Task: estimate the PBEsol result for Zn3BeTe4 in P3m1.
Answer: cell volume per atom 26 A^3/atom

Task: estimate the r²SCAN result for AuLaO2 in R-3m (+1.5% biaxial strain parallel to (0001)).
Answer: cell volume per atom 20 A^3/atom

Task: estimate the PBEsol result for MnMg3O4 in Pm-3m.
Answer: cell volume per atom 10 A^3/atom

Task: estimate the optPBE-vdW result for LiNbO3-type MgTiO3 in R3c (-1% biaxial strain in the (10-10) plane).
Answer: cell volume per atom 10 A^3/atom
When unstrained MgTiO3 (R-3) is measured, the volume is 10.25 Å³/atom (diffraction).

Q: What does CAM-B3LYP give for LaGe2NbO8 in I-4?
A: The cell volume per atom is 11 A^3/atom.

Task: estimate the r2SCAN+D4 result for BeO in Pm-3n (pressurized to 10 GPa).
Answer: cell volume per atom 8 A^3/atom
In experiments on BeO (P63mc) at ambient pressure, the volume is 6.90 Å³/atom (diffraction).

Q: What does r²SCAN give for Li5PS in P4/mmm?
A: The cell volume per atom is 14 A^3/atom.

Q: What does PBEsol give for YInSe2S in Cc?
A: The cell volume per atom is 26 A^3/atom.

Q: What does r²SCAN give for AgCNS in Cm?
A: The cell volume per atom is 23 A^3/atom.
Experiment gives AgCNS (C2/c) a volume of 18.00 Å³/atom (293 K, diffraction).

Q: What does PET-OMat-S (machine-learned potential) give for NiCuCo2Zr8 in P422?
A: The cell volume per atom is 19 A^3/atom.

Task: estimate the HSE06 result for Ga3PtMg3Ge2 in P-62m.
Answer: cell volume per atom 18 A^3/atom

Task: estimate the PBEsol result for Pt2As in I4/mmm.
Answer: cell volume per atom 17 A^3/atom

Task: estimate the HISS result for TaRuNiCu in Pmmm (-0.8% biaxial strain in the (001) plane).
Answer: cell volume per atom 13 A^3/atom

Q: What does r2SCAN+rVV10 give for LaCu2Al3 in P6/mmm?
A: The cell volume per atom is 17 A^3/atom.

Task: estimate the MACE-MPA-0 (machine-learned potential) result for GaCu2S3 in Cm.
Answer: cell volume per atom 19 A^3/atom

Task: estimate the PBEsol result for ZnCd3Mg2S6 in P-4m2.
Answer: cell volume per atom 23 A^3/atom